Simulation summary

formula	symmetry	system	functional	remark	magnetic moment [Bohr magnetons per atom]	experiment
TiFe3CoAu	R3m, No. 160	-	r²SCAN+rVV10	doubtful	1.3	-
Fe2SnSi3	I4mm, No. 107	-	DFT (r2SCAN)	-	0.4	-
LaCePt2In6	Amm2, No. 38	-	PBEsol+SOC	-	0.1	-
CoGa2Se4	I-42m	-	r²SCAN+rVV10	-	0.0	-
TiCu3	Pm-3m, No. 221	lattice fixed to that of TiPd3	DFT-PBEsol	-	0.3	-
FePd	I41/amd, No. 141	+1% (001) biaxial strain	hybrid DFT (HSE06)	-	1.8	unstrained FePd (alloy, Fm-3m): saturation moment per atom 1.685 μB (magnetic induction)
L12 Pt3Co	-	-	DFT-PBEsol	-	0.7	saturation moment per atom 0.61 μB
Hg2MnZnS2Se2	P1, No. 1	+3% biaxial (001) strain at constant perpendicular cell length	r²SCAN+rVV10	-	0.0	-
Cr2MoRh9	P-3m1	-	hybrid DFT (HSE06)	-	0.4	-
Ta5Co	P2/m	-	DFT-PBEsol	-	0.1	-
Fe2CoSi	I-4m2, No. 119	-	hybrid DFT (HSE06)	-	1.7	Fe2CoSi (inverse Heusler Xa (Hg2CuTi type), F-43m): saturation moment per atom 1.248 μB
MnNiGa	P63/mmc	-	hybrid DFT (HSE06)	-	1.5	-
TiAlO3	R-3, No. 148	+1% (0001) biaxial strain	GAM	-	0.2	-
Hf4Zr2TiCrN4	Imm2, No. 44	-	HISS	-	0.2	-
V3S5Se	P3m1, No. 156	-	r²SCAN+rVV10	-	0.3	-
Fe3PbSn2	P6/mmm	-	optPBE-vdW	not the ground state	1.0	-